Computed values

* triclinic K4MnO4 (P-1, triclinic): HSE06 calculated energy gap 2.60 eV
* Ga2Te5 (C2/m): HSE06 calculated energy gap 0.81 eV [experiment: Ga2Te5 (I4/m): smallest direct gap 1.36 eV (film, optical absorption corrected for scattering)]
* tetragonal LiSn3Se4 (I4/mmm, tetragonal): r2SCAN+rVV10 calculated energy gap 0.00 eV
* beta-sodium gallate: HSE06 calculated energy gap 4.65 eV
* monoclinic ordered In0.25Al0.75N (Cm, monoclinic): G0W0 with spin-orbit coupling calculated energy gap 3.95 eV
* trigonal Cd3Nb6O11 (P-3m1, trigonal): DD-RSH-CAM with spin-orbit coupling calculated energy gap 1.21 eV
* ZrMoO5 (C2/c): r2SCANh calculated energy gap 3.35 eV
* Be4Te3Se (I-42m): HSE06 calculated energy gap 2.73 eV
* rhombohedral AlGeTe3 (R-3, rhombohedral): DD-RSH-CAM with spin-orbit coupling calculated energy gap 1.55 eV
* orthorhombic BaCaMgP2 (Cmc21, orthorhombic): HSE06 calculated energy gap 1.42 eV
* tetragonal ZnMnSnO4 (P4122, tetragonal): HSE06 calculated energy gap 1.84 eV
* AgMg2GaS4 (Pmn21): HSE06 calculated energy gap 3.46 eV
* monoclinic Li4Ca2MgSi2N6 (C2/m, monoclinic): r2SCANh calculated energy gap 4.54 eV
* rhombohedral Ba4CeMn3O12 (R-3m, rhombohedral): r2SCAN+U calculated energy gap 2.36 eV
* ferroelectric LiNbO3 (R3c): HSE06 calculated energy gap 5.03 eV [experiment: band gap 4.0 eV (approximate)]
* Sr5Nb4O15 (P-3c1): HSE06 calculated energy gap 4.39 eV [experiment: band gap 4.04 eV (powder, diffuse reflectance onset)]
* Mn2VO5 (Pnma): HSE06 calculated energy gap 1.60 eV
* SnS (Cmcm): HSE06 calculated energy gap 0.00 eV [experiment: SnS (orthorhombic, Pnma): band gap 1.1 eV (approximate)]
* monoclinic Cd2Sn2AsP3 (C2, monoclinic): r2SCAN+rVV10 calculated energy gap 0.60 eV
* orthorhombic BaYAgTe3 (Cmcm, orthorhombic): HSE06 calculated energy gap 1.40 eV
* Zn2Zr3O8 (P63mc): r2SCANh calculated energy gap 4.76 eV
* hexagonal SrYSi4N7 (P63mc, hexagonal): DD-r2SCANH with spin-orbit coupling calculated energy gap 4.98 eV
* tetragonal AgCuZnSiTe4 (I-4, tetragonal): DD-r2SCANH with spin-orbit coupling calculated energy gap 1.44 eV
* orthorhombic CsDyBeTe3 (Cmcm, orthorhombic): HSE06 (remark: 4f levels left out) calculated energy gap 2.02 eV